According to r²SCAN, ordered MnSb0.5As0.5 (P-3m1) has a maximum atomic magnetic moment μ_max of 3.88 μ_B, a magnetisation μ_0M of 1.11 T, a magnitude of the spin polarisation P at the Fermi energy of 9 % and an energy change from FM to the most stable non-FM ordering of 22 meV per magnetic atom. Measurements on CoO (Fm-3m) find an ordered moment of 3.8 μB (for Co, bulk). According to r2SCAN+U, cobaltous oxide (P63/mmc) has a maximum atomic magnetic moment μ_max of 2.58 μ_B, a magnetisation μ_0M of 0.00 T and an energy change from FM to the most stable non-FM ordering of -65 meV per magnetic atom. At the r²SCAN level, CePd4Al4 intermetallic (P4/nmm) shows a maximum atomic magnetic moment μ_max of 0.98 μ_B, a magnetisation μ_0M of 0.00 T, a magnitude of the spin polarisation P at the Fermi energy of 0.0 % and an energy change from FM to the most stable non-FM ordering of -8 meV per magnetic atom. According to r²SCAN, Gd2HgSe4 (gadolinium mercury selenide) (I-42d) has a maximum atomic magnetic moment μ_max of 6.98 μ_B, a magnetisation μ_0M of 0.00 T and an energy change from FM to the most stable non-FM ordering of -1 meV per magnetic atom. At the r²SCAN level, Cr2O5·H2O (P1) shows a maximum atomic magnetic moment μ_max of 1.37 μ_B, a magnetisation μ_0M of 0.00 T and an energy change from FM to the most stable non-FM ordering of -5.7 meV per magnetic atom. At the r2SCAN+U level, Ba3Co2FeO8 (barium cobalt iron oxide) (P21/m) shows a maximum atomic magnetic moment μ_max of 3.37 μ_B, a magnetisation μ_0M of 0.00 T and an energy change from FM to the most stable non-FM ordering of -47 meV per magnetic atom. At the r²SCAN level, GdThN2 (I41/amd) shows a maximum atomic magnetic moment μ_max of 6.96 μ_B, a magnetisation μ_0M of 0.00 T, a magnitude of the spin polarisation P at the Fermi energy of 0.0 % and an energy change from FM to the most stable non-FM ordering of -7 meV per magnetic atom. According to r²SCAN, Y5Cd4 (I4/mmm) (remark: the magnetic order is undecided) has a maximum atomic magnetic moment μ_max of 0.34 μ_B, a magnetisation μ_0M of 0.00 T, a magnitude of the spin polarisation P at the Fermi energy of 0.0 % and an energy change from FM to the most stable non-FM ordering of -1 meV per magnetic atom. At the r2SCAN+U level, VO (Cmcm) shows a maximum atomic magnetic moment μ_max of 2.12 μ_B, a magnetisation μ_0M of 0.00 T and an energy change from FM to the most stable non-FM ordering of -503 meV per magnetic atom. According to r²SCAN, Y8Co2Zn7 intermetallic (P2/m) has a maximum atomic magnetic moment μ_max of 1.16 μ_B, a magnetisation μ_0M of 0.04 T, a magnitude of the spin polarisation P at the Fermi energy of 0.0 % and an energy change from FM to the most stable non-FM ordering of 4 meV per magnetic atom. According to r2SCAN+U, CsFe2O4 (cesium iron oxide) (P-1) has a maximum atomic magnetic moment μ_max of 3.97 μ_B, a magnetisation μ_0M of 0.00 T and an energy change from FM to the most stable non-FM ordering of -59 meV per magnetic atom. According to r2SCAN+U, Br6CrCu4Te (I-4m2) has a maximum atomic magnetic moment μ_max of 3.63 μ_B, a magnetisation μ_0M of 0.13 T and a magnitude of the spin polarisation P at the Fermi energy of 12 %. According to r2SCAN+U+rVV10, InMoI2Br4 (Pmma) has a maximum atomic magnetic moment μ_max of 2.29 μ_B, a magnetisation μ_0M of 0.00 T and an energy change from FM to the most stable non-FM ordering of -107.8 meV per magnetic atom. According to r2SCAN+U, Cs2CuNiO4 (P42/m) has a maximum atomic magnetic moment μ_max of 1.80 μ_B, a magnetisation μ_0M of 0.25 T and an energy change from FM to the most stable non-FM ordering of 18 meV per magnetic atom. At the r²SCAN level, Mn3CrPN5 (P21) shows a maximum atomic magnetic moment μ_max of 3.76 μ_B, a magnetisation μ_0M of 0.21 T and an energy change from FM to the most stable non-FM ordering of -219 meV per magnetic atom. According to r²SCAN, CuH2Rh2U3Zn3 (P-62m) has a maximum atomic magnetic moment μ_max of 1.90 μ_B, a magnetisation μ_0M of 0.00 T, a magnitude of the spin polarisation P at the Fermi energy of 0.0 % and an energy change from FM to the most stable non-FM ordering of -5.3 meV per magnetic atom. According to r2SCAN+rVV10, Cu(OH)F (Pc) has a maximum atomic magnetic moment μ_max of 0.67 μ_B, a magnetisation μ_0M of 0.00 T and an energy change from FM to the most stable non-FM ordering of -36.9 meV per magnetic atom. Experiment gives VI3 (R-3) a saturation moment per atom of 0.3 μB (magnetization). According to r2SCAN+U+rVV10, vanadium(III) iodide (P-1) has a maximum atomic magnetic moment μ_max of 2.03 μ_B, a magnetisation μ_0M of 0.17 T and an energy change from FM to the most stable non-FM ordering of 1 meV per magnetic atom. At the r²SCAN level, Ag2FeGeSe4 (Pmn21) shows a maximum atomic magnetic moment μ_max of 3.30 μ_B, a magnetisation μ_0M of 0.00 T and an energy change from FM to the most stable non-FM ordering of -10 meV per magnetic atom. According to r²SCAN, CrO(OH) (R3m) has a maximum atomic magnetic moment μ_max of 2.39 μ_B, a magnetisation μ_0M of 0.00 T and an energy change from FM to the most stable non-FM ordering of -11 meV per magnetic atom. At the r²SCAN level, ScCoSn intermetallic (I4/mmm) (remark: the magnetic order is undecided) shows a maximum atomic magnetic moment μ_max of 1.10 μ_B, a magnetisation μ_0M of 0.00 T, a magnitude of the spin polarisation P at the Fermi energy of 0.0 % and an energy change from FM to the most stable non-FM ordering of -1.5 meV per magnetic atom. According to r²SCAN, V3Cr2B12 (R-3m) has a maximum atomic magnetic moment μ_max of 0.99 μ_B, a magnetisation μ_0M of 0.00 T, a magnitude of the spin polarisation P at the Fermi energy of 0.0 % and an energy change from FM to the most stable non-FM ordering of -15.4 meV per magnetic atom. Experimentally, CrF2 (P21/c) has an ordered moment of 4 μB (distorted rutile, for Cr). According to r2SCAN+U+rVV10, chromous fluoride (P21/c) has a maximum atomic magnetic moment μ_max of 3.11 μ_B, a magnetisation μ_0M of 1.21 T and an energy change from FM to the most stable non-FM ordering of 2.1 meV per magnetic atom. At the r²SCAN level, Gd2Bi (P4/nmm) shows a maximum atomic magnetic moment μ_max of 7.45 μ_B, a magnetisation μ_0M of 0.00 T, a magnitude of the spin polarisation P at the Fermi energy of 7 % and an energy change from FM to the most stable non-FM ordering of -18 meV per magnetic atom. At the r2SCAN+rVV10 level, Pa3TiSb5 (protactinium titanium antimonide) (P63/mcm) shows a maximum atomic magnetic moment μ_max of 1.06 μ_B, a magnetisation μ_0M of 0.25 T, a magnitude of the spin polarisation P at the Fermi energy of 76 % and an energy change from FM to the most stable non-FM ordering of 17 meV per magnetic atom. According to r2SCAN+U, Mn3Al8O18 (manganese aluminum oxide) (P-1) (remark: the magnetic order is undecided) has a maximum atomic magnetic moment μ_max of 2.62 μ_B and a magnetisation μ_0M of 0.40 T. At the r²SCAN level, Ca2MnGe2 (calcium manganese germanide) (C2/m) shows a maximum atomic magnetic moment μ_max of 3.86 μ_B, a magnetisation μ_0M of 0.00 T, a magnitude of the spin polarisation P at the Fermi energy of 0.0 % and an energy change from FM to the most stable non-FM ordering of -65 meV per magnetic atom. At the r²SCAN level, F4ORb2Re (Cmcm) shows a maximum atomic magnetic moment μ_max of 1.08 μ_B, a magnetisation μ_0M of 0.00 T and an energy change from FM to the most stable non-FM ordering of -340 meV per magnetic atom. At the r²SCAN level, TiNi2Be3 (P6/mmm) shows a maximum atomic magnetic moment μ_max of 0.18 μ_B, a magnetisation μ_0M of 0.08 T, a magnitude of the spin polarisation P at the Fermi energy of 17 % and an energy change from FM to the most stable non-FM ordering of 7 meV per magnetic atom. At the r²SCAN level, NaMn2Cl6 (sodium manganese chloride) (C2) shows a maximum atomic magnetic moment μ_max of 4.16 μ_B, a magnetisation μ_0M of 0.53 T, a magnitude of the spin polarisation P at the Fermi energy of 100 % and an energy change from FM to the most stable non-FM ordering of 18.7 meV per magnetic atom. At the r²SCAN level, Cd2NiOsO6 (P21/c) shows a maximum atomic magnetic moment μ_max of 1.58 μ_B, a magnetisation μ_0M of 0.00 T and a magnitude of the spin polarisation P at the Fermi energy of 100 %. According to r2SCAN+U, NiVF8 (nickel vanadium fluoride) (P-1) (remark: the magnetic order is undecided) has a maximum atomic magnetic moment μ_max of 1.70 μ_B, a magnetisation μ_0M of 0.09 T and an energy change from FM to the most stable non-FM ordering of 0.0 meV per magnetic atom.